Ti<sub>4</sub>C<sub>2</sub>SnP (space group P-6m2) / r2SCAN-L / average volume per atom 13.8 Å^3/atom
zinc-blende gallium bismuthide / optB88-vdW / average volume per atom 34.1 Å^3/atom
ZnAl<sub>2</sub>B<sub>6</sub> (space group P6/mmm) / HSE06 (remark: without LO-TO splitting) / highest-frequency Γ mode without LO–TO splitting 981 cm⁻¹
LaZnPO (space group R-3m), -4.5% uniaxial strain along [11-20], other dimensions held / r2SCAN / E<sub>strain</sub> 22.87 meV per atom / uniaxial stress (tension positive) -9.122 GPa
RuSn2 (space group I4/mcm), -0.8% biaxial strain in the (100) plane / PBEsol / calculated electronic band gap 0.00 eV
HfTiMoNi (space group F-43m) / PBEsol / room-temperature resistivity 12.0 μΩ-cm
InGaNAs (space group R3m), under biaxial strain of -3% in the (0001) plane, other dimensions fixed / r2SCAN (remark: without LO-TO splitting) / highest-frequency Γ mode without LO–TO splitting 593 cm⁻¹
ordered Ge<sub>0.2</sub>Si<sub>0.8</sub> (space group C2/m) / PBEsol / calculated electronic band gap 0.44 eV [lab value: Ge0.2Si0.8 (alloy, amorphous): optical gap 1.62 eV (film, hydrogenated (a-Si1-xGex:H), glow discharge)]
ZrTa<sub>3</sub>Ga<sub>2</sub> (space group Fmm2) / PET-OMat-S (machine-learned potential) / average volume per atom 17.8 Å^3/atom
LaMnSi (space group P4/nmm), on the lattice of LaMnGe / PBEsol / net spin moment 0.58 μB per atom [lab value: unstrained LaMnSi (PbFCl type, P4/nmm): saturation moment per atom 0.08 μB]
CaMg<sub>2</sub>Pd<sub>3</sub> (space group P4/mmm), constrained to the CaMg<sub>2</sub>Ag<sub>3</sub> lattice / MACE-MPA-0 (machine-learned potential) (remark: without LO-TO splitting) / highest-frequency Γ mode without LO–TO splitting 209 cm⁻¹
V2W3N5 (space group P-6m2) / HSE06 / N(E) within ~0.2 eV of E<sub>F</sub> 0.358 states/eV per atom
SrAuZn<sub>2</sub>Ge (space group I4mm), constrained to the CaAuZn<sub>2</sub>Ge lattice / OFR2 / N(E) within ~0.2 eV of E<sub>F</sub> 0.293 states/eV per atom
ordered BaGa<sub>0.5</sub>Al<sub>3.5</sub> (space group P-4m2) / HSE03 / average volume per atom 23.4 Å^3/atom
MgBePb<sub>2</sub>As<sub>4</sub> (space group I-4) / SOGGA11 / wavenumber of the lowest-lying optical phonon at the Brillouin zone centre (negative if imaginary) 28.48 cm⁻¹
SrPbTi<sub>2</sub>O<sub>6</sub> (space group Pmm2), constrained to the CaPbTi<sub>2</sub>O<sub>6</sub> lattice / r2SCAN / mean nearest-neighbor separation 1.978 Å / average nearest-neighbor distance at the 8-coordinate Sr site 2.599 Å
BaPtZnGe<sub>2</sub> (space group I-4m2) / HSE06 (remark: without LO-TO splitting) / highest-frequency Γ mode without LO–TO splitting 197 cm⁻¹
CuAuSn (space group I4/mmm), (001) biaxial strain, ε = +1.5% / HSE06 (remark: without LO-TO splitting) / highest-frequency Γ mode without LO–TO splitting 170 cm⁻¹
ThSi2-type yttrium disilicide / HSE06 / average volume per atom 19.1 Å^3/atom [lab value: YSi2 (P6/mmm): volume 17.53 Å³/atom (diffraction)]
ScGaF<sub>6</sub> (space group Fm-3m) / SOGGA11 (remark: doubtful) / reciprocal of the direction-averaged inverse hole effective mass 4.129 m_0
BeZn<sub>2</sub>Te<sub>3</sub> (space group P3m1), at 2 gigapascals / HSE06 / calculated electronic band gap 2.68 eV
PdCu<sub>7</sub> (space group Fm-3m) / MACE-MPA-0 (machine-learned potential) / average volume per atom 12.5 Å^3/atom
Cu<sub>3</sub>Al (space group I4/mmm) / r2SCAN+rVV10 / average volume per atom 11.9 Å^3/atom
RbMgZnBO<sub>3</sub>Br<sub>2</sub> (space group R3) / PBE0 / incompressibility 33 GPa